Calculated properties

At the r2SCAN meta-GGA level, the (211) surface of Co4Ga3Ge (space group Im-3m) shows a work function of 4.60 eV.

According to G0W0 from r2SCAN, O4SnSr2 (space group Cmce, No. 64) has a calculated least direct gap by G0W0, before the exciton of 5.45 eV.

According to r2SCAN+rVV10, SbSiTe3 (space group R-3) has a lattice thermal conductivity along a at 300 K by the Boltzmann equation in r2SCAN of 2.63 W/(m K), a lattice thermal conductivity along b at 300 K by the Boltzmann equation in r2SCAN of 2.63 W/(m K), a lattice thermal conductivity along c at 300 K by the Boltzmann equation in r2SCAN of 0.73 W/(m K), a free path beyond which half of the heat is carried at 300 K by the Boltzmann equation in r2SCAN of 33.9 nm, a mean lattice thermal conductivity with one isotope of each element at 300 K by the Boltzmann equation in r2SCAN of 2.01 W/(m K) and a share of the heat-carrying phonons' scattering that is by four-phonon collisions at 300 K by the Boltzmann equation in r2SCAN of 7.9 %. In the lab, SbSiTe3 (R-3) shows a thermal conductivity of 1 W/(m K) (polycrystal, 310 K, less the electrons' part).

According to r2SCAN+rVV10, O7Sb3V (space group P-1, No. 2) has a volume of 15.6 Å³ per atom.

According to r2SCAN meta-GGA, Ca2Ir2Mg (space group Immm, No. 71) has a volume of 21.4 Å³ per atom.

According to r2SCAN+rVV10, Mo2O9SbY (space group C2/c, No. 15) has a net magnetic moment of 0.00 μB per atom.

At the HSE06 hybrid DFT level, CuIn5S8 (space group F-43m, No. 216) shows a calculated least direct gap of 1.16 eV, a calculated band gap with spin-orbit coupling of 1.08 eV, a density of 4.80 g/cm³ and an energy above competing phases of 0 meV/atom. Experiment gives Cu0.5In2.5S4 (alloy, spinel, Fd-3m) a density of 4.85 g/cm³ (X-ray density). Experiment gives CuIn5S8 (alloy, Fd-3m) a smallest direct gap of 1.62 eV (300 K, photoresponse edge of a surface barrier) and a band gap of 1.35 eV (0 K, intrinsic resistivity and Hall effect).

According to HSE06 hybrid DFT, Ba3NiO4 (space group R-3, No. 148) has a density of 6.01 g/cm³ and an energy above competing phases of 13 meV/atom.

At the AMSET without the carriers' screening of phonons (r2SCAN's bands fitted to HSE06's, with spin-orbit coupling) level, ordered Mg0.5Zn0.5Se (space group P-4m2, No. 115) shows a mobility of electrons at 900 K by AMSET of 54 cm²/(V s), a peak power factor with electrons at 900 K by AMSET of 4.3 μW/(cm K²), a Seebeck coefficient with 10¹⁹ electrons per cm³ at 900 K by AMSET of -224 μV/K, a peak figure of merit with electrons at 900 K for an assumed lattice of 0.30, a mobility of electrons at 900 K by AMSET along the second-best axis of 55 cm²/(V s) and a rate at which polar phonons scatter electrons in the pure crystal at 900 K of 158.1 per ps.

According to PET-MAD, anharmonic (SCPH), static frequency at 300 K, on a structure that the potential relaxed and DFT didn't, Ga3O7V (space group R3m, No. 160) (temperature: 300) has a static frequency of the lowest optical mode at Γ at 300 K by SCPH in a learned potential of 32 cm⁻¹.

At the r2SCAN+rVV10 level, AlCdCuTe3 (space group I-42d, No. 122) shows a density of 5.52 g/cm³, an energy above competing phases of 13 meV/atom and a cohesive energy of 3.21 eV/atom.

According to r2SCAN+rVV10, Se4SnZr (space group P-3m1, No. 164) has a density of 5.60 g/cm³, an energy above competing phases of 0 meV/atom and a cohesive energy of 4.38 eV/atom.